Calculated properties

CaPbF4 [P21/m] was studied in PBEsol, where its me* equals 0.86 m_0.
a (111)-oriented NaTl-type LiZn surface [#227] (3.5 Å film) was studied in PBEsol, where its electron work function equals 2.94 eV.
A neutral Sb vacancy in Nb3Sb [Pm-3n] (32-atom cell, Nb-rich) was studied in SevenNet-0 (machine-learned potential), where its formation enthalpy equals 2.13 eV.
Within PBEsol, a (100)-oriented In3PAs2 surface [#44] (6.4 Å film) is found to have an electron affinity of 4.61 eV.
Within HSE06, TaVO5 [#62] is found to have a calculated largest energy gap near the Fermi level of 3.452 eV and a calculated ε(lowest unoccupied) − ε(highest occupied) of 3.452 eV.
A sheet of Ga2TeSe [Cm] (2 layers) was studied in r2SCAN+D3(BJ) (remark: doubtful), where its electron affinity equals 3.84 eV.
Within PBEsol, GaAl7N8 [Pm] is found to have an a of 7.371 Å, a lattice constant b of 3.122 Å and a cell length c of 7.373 Å.
a (110)-oriented Sc3Ga2N5 surface [#139] (6.6 Å film) was studied in PBEsol, where its electron affinity equals 3.15 eV.
Within PBEsol, a thin film exposing the (110) face of ZrSnS4 (about 8 Å thick ({100} on the underlying cubic axes), with Se for the outermost S) is found to have an average distance from each atom to its closest neighbor of 2.456 Å, a thickness between the outermost atoms of 6.208 Å and a substituent–host nearest-neighbor distance in the film of 2.513 Å.
a (100)-oriented Ag2CuSn surface [#11] (9.8 Å film) was studied in r2SCAN+SOC, where its electron work function equals 4.43 eV.
Within HSE03, wurtzite cadmium oxide [#186] is found to have a calculated smallest valence-to-conduction band gap at the same k-point of 0.898 eV. As measured, CdO (Fm-3m) has a smallest direct gap of 2.2 eV.
Within Stillinger-Weber (force field), Cd5S3Te2 [#119] is found to have an incompressibility of 51 GPa.
Within MS2, a substitutional P impurity at the S site (P_S) in TiPtS2Se2 [#164] (1 in 8) is found to have a near-Fermi-level density of states (DOS, window half-width ≈ 0.4 eV) of 0.229 states/eV per atom.
BaGa2As2 [#14] was studied in CHGNet 0.3.0 (machine-learned potential), where its volume per atom equals 27.4 Å³/atom. Experimentally, it has a volume of 25.62 Å³/atom (200 K, diffraction).
Within PBE+D3(BJ), an atomically thin sheet of MnZnPCl [#160] (1 layer) (remark: not the ground state) is found to have a formation energy from the elements of -0.26 eV atom⁻¹.
GeSi2N4 [#11] was studied in WC, where its calculated smallest valence-to-conduction band gap at the same k-point equals 3.790 eV.
Within PBEsol, a (0001)-oriented alpha-quartz germanium dioxide surface (7.7 Å film) is found to have an E_vac − E_VBM of 8.25 eV.
The (110) surface plane of gallium phosphide (GaP) (11.7 Å film) was studied in PBEsol, where its E_vac − E_VBM equals 5.34 eV. Experiment gives it an ionisation energy of 6.01 eV ((110) face).
Within PBE+D3(BJ), a neutral native Se interstitial (Se_i) in trigonal selenium [#154] (27-atom cell, from the pure elements) (remark: doubtful) is found to have a formation enthalpy of 2.19 eV.
Within BLYP, the (11-20) surface of GaAlAs2 [R3m] (4.0 Å film) is found to have an E_vac − E_VBM of 5.09 eV.
a (100)-oriented B27 titanium monosilicide surface (16.3 Å film) was studied in PBE, where its electron work function equals 2.94 eV.
Within PBEsol, the (11-20) surface of In2GaSb3 [P3m1] (6.8 Å film) is found to have an E_vac − E_VBM of 4.62 eV.
Hf2AlRu3 [#164] was studied in PBEsol, where its formation energy from the elements equals -0.77 eV atom⁻¹.
Within PBEsol, MgIn [P4/mmm] is found to have an a of 3.204 Å, a cell length c of 4.368 Å, a mass density of 5.151 g/cm^3, an average distance from each atom to its closest neighbor of 3.147 Å and a separation of the closest pair of atoms of 3.147 Å. In the lab, it shows a = 3.24, c = 4.38 Å (L1_0 (AuCu type)).